Al$_3$Ni$_4$MgCa$_2$ (space group P-4m2, No. 115) was studied in SevenNet-0 (machine-learned potential), where its volume equals 17.4 Å^3/atom.
Within DFT-r2SCAN, GaMn$_2$Ta (space group P4/mmm, No. 123) ((001) biaxial strain, ε = +2.4%) (remark: doubtful: it relaxed to a cell whose proportions differ from the given one's by over 8%) is found to have a volume of 14.3 Å^3/atom.
Al$_5$GaAs$_4$Sb$_2$ (space group P3m1, No. 156) was studied in MACE-MPA-0 (machine-learned potential), where its volume equals 25.5 Å^3/atom.
Within Stillinger-Weber (force field), Zn$_4$CdS$_2$Se$_3$ (space group Imm2, No. 44) is found to have a volume of 22.6 Å^3/atom.
Within MACE-MPA-0 (machine-learned potential), La2TaNbN4O2 (space group Pm) is found to have a volume of 13.7 Å^3/atom.
Sn4Si7C (space group P3m1) was studied in DFT-HSE06, where its volume equals 23.1 Å^3/atom.
Within DFT-PBEsol, SnCa$_6$SiO$_2$ (space group P4/mmm, No. 123) ((110) biaxial strain, ε = -2.4%) is found to have a volume of 20.3 Å^3/atom.
Cd3Mg3S2Se4 (space group P3m1) was studied in DFT-r2SCAN, where its volume equals 26.3 Å^3/atom.
Within EAM (force field), Ti4CoCu3 (space group I4mm) is found to have a volume of 14.7 Å^3/atom.
Ni$_8$As$_2$P (space group C2/m, No. 12) was studied in DFT-HSE06, where its volume equals 11.3 Å^3/atom.
Cs3ScF6 (space group Fm-3m) was studied in DFT-r2SCAN, where its volume equals 22.3 Å^3/atom.
Experimentally, C4H6N2O4 (P-1) at ambient pressure has a volume of 9.08 Å³/atom (150 K, diffraction). C$_4$H$_6$N$_2$O$_4$ (space group P-1, No. 2) (external pressure of 1 GPa) was studied in PET-MAD-S 1.6+D3(BJ) (machine-learned potential), where its volume equals 8.3 Å^3/atom.
Al$_4$RhCo$_3$ (space group Im-3m, No. 229) was studied in MACE-MPA-0 (machine-learned potential), where its volume equals 12.1 Å^3/atom.
BiScCa$_2$O$_6$ (space group Fm-3m, No. 225) was studied in TPSS, where its volume equals 13.9 Å^3/atom.
Hf$_2$GeAs$_3$ (space group P-4m2, No. 115) was studied in PET-MAD-S 1.6 (machine-learned potential), where its volume equals 18.8 Å^3/atom.
ZnCdTe$_2$ (space group Aem2, No. 39) was studied in DFT-HSE06, where its volume equals 32.0 Å^3/atom.
Within HSE06+D3, carbonyl sulphide (space group R3m, No. 160) (external pressure of 8 GPa) is found to have a volume of 14.8 Å^3/atom.
Within MACE-MPA-0 (machine-learned potential), In$_{11}$Nb$_5$ (space group P4mm, No. 99) is found to have a volume of 20.8 Å^3/atom.
GaAlTe$_2$ (space group P4/nmm, No. 129) ((001) biaxial strain, ε = -1%) was studied in DFT-PBEsol, where its volume equals 23.9 Å^3/atom.
La2AgAuO4 (space group P-1) (+2% uniaxial strain along [010]) was studied in DFT-HSE06, where its volume equals 18.5 Å^3/atom.
Within DFT-r2SCAN, GaFe$_6$Ge (space group P-6m2, No. 187) ((0001) biaxial strain, ε = -2%) is found to have a volume of 11.9 Å^3/atom.
Measurements on unstrained C6I6 (P21/c) find a volume of 25.07 Å³/atom (100 K, diffraction). Within rVV10, periodobenzene (space group P2$_1$/c, No. 14) ((001) biaxial strain, ε = -0.75%) is found to have a volume of 24.7 Å^3/atom.
Within HSE06+D3, C$_2$Cl$_4$N$_3$P (space group Cmcm, No. 63) (external pressure of 1.5 GPa) is found to have a volume of 18.3 Å^3/atom.
Within BEEF-vdW, Au$_3$Pt$_5$ (space group R-3m, No. 166) is found to have a volume of 16.8 Å^3/atom.